DFT results

- ordered Sr₀.₇₅Ca₀.₂₅O [Cmmm]: r2SCAN meta-GGA (remark: without LO-TO splitting) top optical phonon 464 cm-1
- Ca2 Sn1 Te3 [Immm]: r²SCAN+rVV10 (remark: without LO-TO splitting) top optical phonon 182 cm-1
- Cu(IO3)2·2H2O [P21/c]: r²SCAN+rVV10 (remark: without LO-TO splitting) top optical phonon 3206 cm-1
- Cs1 P1 S2 Se1 [Immm]: r²SCAN+rVV10 (remark: without LO-TO splitting) top optical phonon 655 cm-1
- orthorhombic Pd₂Sn: r2SCAN meta-GGA (remark: without LO-TO splitting) top optical phonon 199 cm-1
- B4 O12 Sc3 Sr1 [R32]: r2SCAN meta-GGA (remark: without LO-TO splitting) top optical phonon 1263 cm-1
- β-CsSnI₃: r²SCAN+rVV10 (remark: has imaginary modes; without LO-TO splitting) top optical phonon 117 cm-1
- Ga2 La1 O6 Y1 [Pmc2₁]: r2SCAN meta-GGA (remark: without LO-TO splitting) top optical phonon 693 cm-1
- Ni1 O7 P2 [P2₁]: r²SCAN+U (remark: without LO-TO splitting) top optical phonon 1169 cm-1
- double perovskite Ba₂YSbO₆ [Fm3̄m]: r2SCAN meta-GGA (remark: without LO-TO splitting) top optical phonon 760 cm-1
- MgZr3N4 [I4/mmm]: r2SCAN meta-GGA (remark: without LO-TO splitting) top optical phonon 548 cm-1
- Mg2OSe [Pmmn]: r2SCAN meta-GGA (remark: without LO-TO splitting) top optical phonon 553 cm-1
- K6 O7 Si2 [P2₁/c]: r2SCAN meta-GGA (remark: without LO-TO splitting) top optical phonon 969 cm-1
- Au1 O4 P1 [C2/c]: r2SCAN meta-GGA (remark: without LO-TO splitting) top optical phonon 1094 cm-1
- O3 W1 [Pm3̄m]: r2SCAN meta-GGA (remark: has imaginary modes; without LO-TO splitting) top optical phonon 576 cm-1
- O1 Zn1 [R3m]: r2SCAN meta-GGA (remark: without LO-TO splitting) top optical phonon 553 cm-1; vs observed: O1 Zn1 (P63mc): highest zone-centre phonon = 552 cm⁻¹ (the silent B1 mode, at 10 K, by inelastic neutron scattering, on a single crystal)
- Be5 Sc1 [P6/mmm]: r2SCAN meta-GGA (remark: without LO-TO splitting) top optical phonon 702 cm-1
- Ba1 Cu1 O2 [Cmcm]: PBEsol+U (remark: without LO-TO splitting) top optical phonon 549 cm-1
- B4 Cu1 Er2 O10 [P2₁/c]: r2SCAN meta-GGA (remark: without LO-TO splitting) top optical phonon 1123 cm-1
- Sr5NbN5 [Pbcm]: r2SCAN meta-GGA (remark: without LO-TO splitting) top optical phonon 774 cm-1
- VO2 [Pmma]: r²SCAN+U (remark: has imaginary modes; without LO-TO splitting) top optical phonon 819 cm-1; vs observed: VO2 (low-temperature phase, P21/c): highest zone-centre phonon = 710 cm⁻¹ (infrared-active, E perpendicular to a_m, infrared spectroscopy)
- C12H12Ag2CoN8 [P-421c]: r²SCAN+rVV10 (remark: without LO-TO splitting) top optical phonon 3262 cm-1
- Ag3 F3 O3 W1 [R3]: r2SCAN meta-GGA (remark: without LO-TO splitting) top optical phonon 885 cm-1
- Ruddlesden-Popper Sr₃Fe₂O₆: r²SCAN+U (remark: without LO-TO splitting) top optical phonon 648 cm-1
- Ga1 P1 Pd5 [P4/mmm]: r2SCAN meta-GGA (remark: has imaginary modes; without LO-TO splitting) top optical phonon 336 cm-1
- CeScSi-type GdTiGe: r2SCAN meta-GGA (remark: without LO-TO splitting) top optical phonon 250 cm-1
- O6 Rh2 W1 [P4₂/mnm]: r2SCAN meta-GGA (remark: has imaginary modes; without LO-TO splitting) top optical phonon 826 cm-1
- demicheleite-(I) (BiSI): r²SCAN+rVV10 (remark: without LO-TO splitting) top optical phonon 294 cm-1; vs observed: BiSI (orthorhombic paraelectric, Pnma): highest zone-centre phonon = 285 cm⁻¹ (film, Raman)
- CaBi3O6 [R-3]: r2SCAN meta-GGA (remark: has imaginary modes; without LO-TO splitting) top optical phonon 529 cm-1
- Cr4 Ge1 Te8 [F4̄3m]: r²SCAN+rVV10 (remark: without LO-TO splitting) top optical phonon 247 cm-1
- double perovskite Sr₂CoTeO₆: r²SCAN+U (remark: without LO-TO splitting) top optical phonon 724 cm-1; vs observed: highest zone-centre phonon = 753 cm⁻¹ (powder, 295 K, unpolarised Raman scattering)
- Ca1 O11 Ta4 [P6₃22]: r2SCAN meta-GGA (remark: without LO-TO splitting) top optical phonon 904 cm-1